Calculated properties

crystal	symmetry	system	functional	remark	result	experiment
C₆HF₂N₃O₆	C2	-	r²SCAN+D3(BJ)	-	computed smallest direct gap 3.267 eV	-
Sc₃CoIn intermetallic	P6₃/mmc	-0.8% strain applied along the [11̄00] axis	PBEsol+DMFT	-	largest lasting moment of a d shell in the paramagnet 0.069 μB; largest instantaneous moment of a d shell 1.369 μB; mass enhancement of the quasiparticles 1.024	-
Ce2 H4 Se1	R3̄m	-	MACE-MPA-0 (machine-learned potential)	-	elastic constant C44 41.19 GPa; Poisson's ratio (Hill average) 0.195; longitudinal speed of sound in a polycrystal 4.600 km/s; transverse speed of sound in a polycrystal 2.832 km/s; elastic Debye temperature 385.3 K	-
Ta₄IrZn₃ intermetallic	Pmmm	-	HSE06 hybrid DFT	-	formation energy -0.18 eV per atom	-
As1 Cl2 Sb1 Te2	Cm	with the lattice vectors of Te₂BiAsCl₂	rVV10	-	shear modulus (Hill average) 13.63 GPa; Young's modulus (Hill average) 34.33 GPa; Poisson's ratio (Hill average) 0.260	-
sodium zinc fluoride Na₂ZnF₄	I4/mmm	-	evGW0@r²SCAN	-	computed smallest direct gap 9.884 eV	-
NbRh5	Cmmm	-	r²SCAN-L	-	density of states within about 0.2 eV of the Fermi level 0.821 states/eV per atom	-
Ca₂Pd₆Ga intermetallic	C2/m	-2% strain applied along the [100] axis	r2SCAN meta-GGA	-	lattice constant a 9.514 Å; lattice constant b 5.694 Å; lattice constant c 6.143 Å; density 8.113 g/cm³; mean distance to the nearest neighbour 2.586 Å; shortest distance from Pd to its first shell of neighbours 2.454 Å	-
strontium gold arsenide SrAuAs	P6̄m2	-	r²SCAN+SOC	-	density of states within about 0.2 eV of the Fermi level 0.196 states/eV per atom; mean Fermi velocity 3.659 10⁵ m/s	-
zirconium telluride ZrTe₅	Cmcm	-	BEEF-vdW	-	computed band gap 0.00 eV	band gap = 0.01 eV (orthorhombic Cmcm, single crystal, 2 K, magneto-optical transmission)
Se2 Te4 Zr3	P3̄m1	-	rVV10	-	lattice constant a 3.934 Å; lattice constant c 19.78 Å; density 5.901 g/cm³; mean distance to the nearest neighbour 2.867 Å	-
GeSSe	Ima2	-	r²SCAN+rVV10	-	electron effective mass 0.55 electron masses	-
V4Ni	Fmmm	at 12 GPa	HISS	-	volume 11.8 Å³ per atom	-
C1 Lu2 N2 O2	P3̄m1	-	SevenNet-l3i5 (machine-learned potential)	-	formation energy -2.27 eV per atom	-
C₅H₉NO₆S	P1̄	-1.5% strain applied along the [001] axis	r²SCAN+D3(BJ)	doubtful	electron effective mass 4.14 electron masses	-
hexagonal La₂O₃	P3̄m1	ε_biax = -1% in the (112̄0) plane	GGA-PBEsol	-	energy relative to the unstrained cell 1.684 meV/atom; mean in-plane stress, positive in tension -1.560 GPa	-
Zr4MnPdP2	Pm	-	GGA-PBEsol	-	magnetic moment 0.20 μB per atom	-
lithium lead phosphide Li₄PbP₂	R3̄m	-	r2SCAN meta-GGA	-	density of states within about 0.2 eV of the Fermi level 0.306 states/eV per atom	-
zirconium aluminum thallium nitride Zr₁₂Al₅TlN₆	P6̄2m	-	r2SCAN meta-GGA	-	density of states within about 0.4 eV of the Fermi level 0.370 states/eV per atom	-
Al2 Ga2 N3 P1	R3m	ε_biax = +1% in the (0001) plane	PET-MAD-S 1.6 (machine-learned potential)	-	volume 12.9 Å³ per atom	-
Al5 Bi1 P2 Sb2	R3m	-	SevenNet-0 (machine-learned potential)	-	formation energy -0.24 eV per atom	-
Y₆Fe₄AgAu intermetallic	I4/mmm	-	GGA-PBEsol	-	transverse speed of sound in a polycrystal 1.988 km/s; elastic Debye temperature 245.0 K	-
ordered Ge₀.₈₇₅Si₀.₁₂₅	P4̄m2	-1% strain applied along the [100] axis	GGA-PBEsol	without LO-TO splitting	highest zone-center phonon 390 cm⁻¹	-
pyrite-type PbO₂	-	+4.5% strain applied along the [001] axis	r2SCAN meta-GGA	-	density 10.07 g/cm³; mean distance to the nearest neighbour 2.175 Å; shortest distance from O to its first shell of neighbours 2.175 Å; longest distance from O to its first shell of neighbours 2.252 Å; mean transverse strain -1.453 %	unstrained PbO2 (P42/mnm): density = 9640 kg/m³ (298 K)